{"compound": "orthorhombic Nb₂B₃", "space_group": "No. 63", "method": "r2SCAN", "300 K resistivity of 8-nm-wide square nanowires from r2SCAN, corrected for spin-orbit interaction where applicable [uOhm cm]": 18.4, "Drude relaxation time at room temperature (r2SCAN, with any spin-orbit correction) [fs]": 12.9, "phonon contribution to the resistivity at 77 K from Ziman's formula with the r2SCAN functional and any spin-orbit coupling (SOC) correction [uOhm cm]": 0.82, "Drude plasma frequency from r2SCAN, SOC-corrected where applicable [eV]": 5.67, "r2SCAN phonon-limited temperature coefficient of resistivity α at room temperature with any correction for spin-orbit coupling [% per K]": 0.458, "resistivity anisotropy ρ_max/ρ_min": 1.85}
{"compound": "tetragonal Ba₈AuBi₅", "space_group": "No. 82", "method": "r2SCAN+rVV10", "density ρ [g/cm^3]": 6.63, "decomposition energy (negative if stable) [meV atom⁻¹]": 11, "E_coh per atom [eV/atom]": 3.58}
{"compound": "MgFeBr4", "space_group": "R-3m", "method": "Boltzmann equation in r2SCAN+U+rVV10", "average frequency-normalised phonon broadening at room temperature from r2SCAN+U Boltzmann transport calculations [%]": 5.53}
{"compound": "alpha-KGdW₂O₈", "method": "HSE06, on the structure from r2SCAN+U, of the electrons alone, at long wavelengths", "linear birefringence": 0.062, "refractive index": 1.970, "observed": "refractive index 2.02 (at 800 nm)"}
{"compound": "triclinic Cu₂InAlSe₂S₂", "space_group": "No. 1", "method": "r2SCAN", "E_form [eV/atom]": -0.72}
{"compound": "hexagonal FeSn₂", "space_group": "No. 180", "method": "r2SCAN", "atomic volume [Å3/atom]": 19.6, "observed": "FeSn2 (I4/mcm): volume 18.92 Å³/atom (295 K, diffraction)"}
{"compound": "trigonal YAl₂Si₂", "space_group": "No. 164", "method": "r2SCAN", "magnetic moment per atom [μB/atom]": 0.00}
{"compound": "orthorhombic CuGeAsTe", "space_group": "No. 29", "system": "temperature: 300", "method": "Boltzmann equation in PET-MAD, on a structure that the potential relaxed and DFT didn't", "remark": "without scattering by electrons", "average lattice thermal conductivity at room temperature from the Boltzmann transport equation with a machine-learned potential [W/mK]": 6.28, "MLIP-BTE lattice thermal conductivity κL in the best-conducting direction at room temperature [W/mK]": 6.88, "lattice thermal conductivity along the least conductive direction at room temperature (BTE, machine-learned potential) [W/mK]": 5.86, "max/min LTC anisotropy at room temperature (MLIP-BTE)": 1.17, "direction-averaged LTC in the isotopically pure limit at room temperature (MLP-based phonon BTE) [W/mK]": 6.39, "BTE-calculated a-axis lattice thermal conductivity κL at room temperature using a machine learning potential (MLP) [W/mK]": 6.08}
{"compound": "monoclinic Cu₂ZnGeTe₃Se", "space_group": "No. 8", "method": "r2SCAN+rVV10", "spectral width of the hyperbolic region [eV]": 0.00, "chroma": 5, "lightness L*": 62, "redness (a*)": -3, "CIELAB b*": -3, "solar absorption efficiency of a flat surface [%]": 67}
{"compound": "rhombohedral CdGa₄As₄S", "space_group": "No. 160", "method": "perturbation theory (r2SCAN)", "clamped-ion permittivity ε∞ used for AMSET transport calculations": 10.2}
{"compound": "hexagonal Ba(SH)Br", "space_group": "No. 186", "method": "r2SCAN+rVV10", "magnetic moment per atom [μB/atom]": 0.00}
{"compound": "trigonal Fe₂Ni₇", "space_group": "No. 162", "method": "r2SCAN", "B0 [GPa]": 207}
{"compound": "orthorhombic LiRhHfO₄", "space_group": "No. 74", "system": "(101) surface plane", "method": "r2SCAN", "surface energy γ [J m⁻²]": 1.42}
{"compound": "TlFeBr3", "space_group": "Pnma", "method": "r2SCAN+rVV10", "maximum on-site magnetic moment [μB]": 3.51, "saturation magnetization [T]": 0.00, "energy change from FM to the most stable non-FM ordering [meV per magnetic atom]": -4}
{"compound": "BaSe2S", "space_group": "P21", "method": "r2SCAN+rVV10", "shear modulus G [GPa]": 25, "E [GPa]": 62}
{"compound": "cubic Sc₃Al₅O₁₂", "space_group": "No. 230", "system": "(100) surface plane", "method": "r2SCAN", "remark": "may be polar", "surface energy γ [J m⁻²]": 2.57}